Calculated properties

B1 YbAs; optB86b-vdW; isotropic shear modulus: 32.5 GPa; polycrystalline elastic modulus E: 83.3 GPa; polycrystalline Poisson's ratio ν: 0.281; elastic constant C11: 160 GPa; elastic constant C12: 14.8 GPa; elastic constant C13: 14.8 GPa [observed: C11 = 250.5 GPa (NaCl structure, single crystal, Brillouin scattering), C12 = 147.8 GPa (NaCl structure, single crystal, Brillouin scattering)]
hexagonal VB₂; AM05; isotropic shear modulus: 262 GPa; polycrystalline elastic modulus E: 610 GPa; polycrystalline Poisson's ratio ν: 0.165; elastic constant C11: 720 GPa; elastic constant C12: 126 GPa; elastic constant C13: 137 GPa [observed: Young's modulus = 510 GPa]
NaLiHSiB3O8 (P21/c); BEEF-vdW; isotropic shear modulus: 36.5 GPa; polycrystalline elastic modulus E: 90.5 GPa; polycrystalline Poisson's ratio ν: 0.238; elastic constant C11: 125 GPa; elastic constant C12: 28.9 GPa; elastic constant C13: 15.6 GPa
YNi₂B₂C (I4/mmm); rev-vdW-DF2; isotropic shear modulus: 75.7 GPa; polycrystalline elastic modulus E: 201 GPa; polycrystalline Poisson's ratio ν: 0.324; elastic constant C11: 287 GPa; elastic constant C12: 142 GPa; elastic constant C13: 144 GPa [observed: C11 = 284 GPa (single crystal, 300 K, ultrasonic time of flight), C12 = 143.9 GPa (77 K, ultrasonic phase method), C13 = 125 GPa (single crystal, 300 K, resonant ultrasound spectroscopy)]
cubic Fe₃O₄; BLYP; isotropic shear modulus: 56.1 GPa; polycrystalline elastic modulus E: 151 GPa; polycrystalline Poisson's ratio ν: 0.342; elastic constant C11: 218 GPa; elastic constant C12: 129 GPa; elastic constant C13: 129 GPa [observed: shear modulus = 60.3 GPa (magnetite, inverse spinel, single crystal, Voigt-Reuss-Hill average from single-crystal constants, GHz ultrasonic interferometry), Young's modulus = 230.3 GPa (magnetite, 298 K, average value), Poisson's ratio = 0.263 (cubic, 293 K, polycrystal average from single-crystal data), C11 = 273 GPa (magnetite, single crystal, 298 K), C12 = 104 GPa (magnetite, spinel, single crystal, 298 K)]
B1 BaS; optB88-vdW; isotropic shear modulus: 25.8 GPa; polycrystalline elastic modulus E: 65.1 GPa; polycrystalline Poisson's ratio ν: 0.263; elastic constant C11: 104 GPa; elastic constant C12: 16.7 GPa; elastic constant C13: 16.7 GPa
Cr₂GeC MAX phase; vdW-DF-cx; isotropic shear modulus: 92.9 GPa; polycrystalline elastic modulus E: 242 GPa; polycrystalline Poisson's ratio ν: 0.301; elastic constant C11: 304 GPa; elastic constant C12: 139 GPa; elastic constant C13: 147 GPa [observed: shear modulus = 80 GPa (ultrasound), Young's modulus = 208 GPa (211 MAX phase), Poisson's ratio = 0.29 (211 MAX phase)]
bixbyite In2O3 (Ia-3); optB88-vdW; isotropic shear modulus: 57.5 GPa; polycrystalline elastic modulus E: 153 GPa; polycrystalline Poisson's ratio ν: 0.330; elastic constant C11: 226 GPa; elastic constant C12: 112 GPa; elastic constant C13: 112 GPa [observed: In2O3 (phase not stated): Young's modulus = 160.03 GPa (film, 298 K, crystallised by plasma bombardment at -800 V bias, on glass, 30 nm indentation depth, nanoindentation)]